Computed values

trigonal GaPd3Sc2 (P-3m1) | r2SCAN, from the Fermi surface | mean plasma frequency: 4.75 eV
orthorhombic Ti3SiN (Cmcm) | r2SCAN, from the Fermi surface | mean plasma frequency: 3.42 eV
InHf4N3 (P63/mmc) | r2SCAN, from the Fermi surface | mean plasma frequency: 2.83 eV
orthorhombic Al10Ir2Ca (Cmcm) | r2SCAN, from the Fermi surface | mean plasma frequency: 2.58 eV
rhombohedral Au4LiNa2 (R-3m) | r2SCAN, from the Fermi surface | mean plasma frequency: 4.14 eV
hexagonal TiS (P-6m2) | r2SCAN, from the Fermi surface | mean plasma frequency: 1.32 eV
trigonal Nb2HfC3 (P-3m1) | r2SCAN, from the Fermi surface | mean plasma frequency: 5.41 eV
tetragonal Bi2Rb2O5 (P4/mmm) | r2SCAN+rVV10, from the Fermi surface | mean plasma frequency: 4.20 eV
cubic AlZnNi2 (Fm-3m) | r2SCAN, from the Fermi surface | mean plasma frequency: 7.16 eV
CaF2-type CoSi2 | r2SCAN, from the Fermi surface | mean plasma frequency: 6.54 eV [observed: plasma energy 5.8 eV (optical)]
B27-TiB | r2SCAN, from the Fermi surface | mean plasma frequency: 4.45 eV
Y2Pd2In (P4/mbm) | r2SCAN, from the Fermi surface | mean plasma frequency: 3.58 eV
monoclinic Hf3KTe6 (C2/m) | r2SCAN, from the Fermi surface | mean plasma frequency: 2.45 eV
tetragonal VZrSi (P4/nmm) | r2SCAN, from the Fermi surface | mean plasma frequency: 3.66 eV
rhombohedral Bi3O3S (R-3) | r2SCAN, from the Fermi surface | mean plasma frequency: 1.75 eV
hexagonal Ta2N (P-31m) | r2SCAN, from the Fermi surface | mean plasma frequency: 4.00 eV
cubic BiTe (Fm-3m) | r2SCAN+rVV10, from the Fermi surface | mean plasma frequency: 10.37 eV
tetragonal Al4Mg8La (I4/mmm) | r2SCAN, from the Fermi surface | mean plasma frequency: 4.75 eV
shandite-type Tl2Ni3S2 | r2SCAN+rVV10, from the Fermi surface | mean plasma frequency: 2.86 eV
rock-salt HfN (Fm-3m) | r2SCAN, from the Fermi surface | mean plasma frequency: 9.34 eV [observed: HfN (Fm-3m): plasma energy 7.3 eV (film, 295 K, Drude-Lorentz fit to published optical spectra)]
trigonal Ag6CaGe2 (P-3m1) | r2SCAN+rVV10, from the Fermi surface | mean plasma frequency: 4.64 eV
cubic RhMgSb (F-43m) | r2SCAN, from the Fermi surface | mean plasma frequency: 6.72 eV
tetragonal Th2Sb3Se (P4mm) | r2SCAN, from the Fermi surface | mean plasma frequency: 4.59 eV
NaCl-type GaTe | r2SCAN+rVV10, from the Fermi surface | mean plasma frequency: 7.77 eV